Simulation summary

Within GW (G0W0 from PBE), Al4As3P (P3m1) is found to have a calculated smallest valence-to-conduction band gap at the same k-point of 2.588 eV. Within HSE, K2O7Zn6 (P4_2/mnm, No. 136) (+1.5% biaxial strain parallel to (100)) is found to have a calculated smallest valence-to-conduction band gap at the same k-point of 2.490 eV. Within PBE+D3, Br6CdPbSn (P312, No. 149) (at 8 GPa) is found to have a calculated smallest valence-to-conduction band gap at the same k-point of 1.114 eV. O6Sr2TiZr (P4/mmm, No. 123) was studied in r²SCAN, where its calculated smallest valence-to-conduction band gap at the same k-point equals 2.514 eV. In the lab, BiS2Tl (R-3m) shows a band gap of 0.4 eV. BiS2Tl (R-3m, No. 166) was studied in GW (G0W0 from PBEsol), where its calculated smallest valence-to-conduction band gap at the same k-point equals 0.847 eV. Ge2O6SnZr (P4/mmm, No. 123) was studied in r²SCAN, where its calculated smallest valence-to-conduction band gap at the same k-point equals 2.015 eV. Cu3Se4Ta (P-43m, No. 215) was studied in HSEsol, where its calculated smallest valence-to-conduction band gap at the same k-point equals 2.926 eV. Within HSE06@PBE, AlAsGa3P3 (Cm, No. 8) is found to have a calculated smallest valence-to-conduction band gap at the same k-point of 2.251 eV. Ag2GePbTe4 (Ama2, No. 40) was studied in GGA-PBEsol, where its calculated smallest valence-to-conduction band gap at the same k-point equals 0.364 eV. Experimentally, GaTe0.5Se0.5 (alloy, monoclinic, C2/m) has a band gap of 1.8 eV (nanostructure, photoluminescence). Ga2SeTe (P-3m1, No. 164) (ε_[1-100] = +1.5%, uniaxial) was studied in PBE0, where its calculated smallest valence-to-conduction band gap at the same k-point equals 1.689 eV. Within HSE06@PBE, LuGaYN3 (Imm2) (at 6 GPa) is found to have a calculated smallest valence-to-conduction band gap at the same k-point of 2.781 eV. orthorhombic CaHfO3 (+1% biaxial strain parallel to (100)) was studied in LDA, where its calculated smallest valence-to-conduction band gap at the same k-point equals 4.423 eV.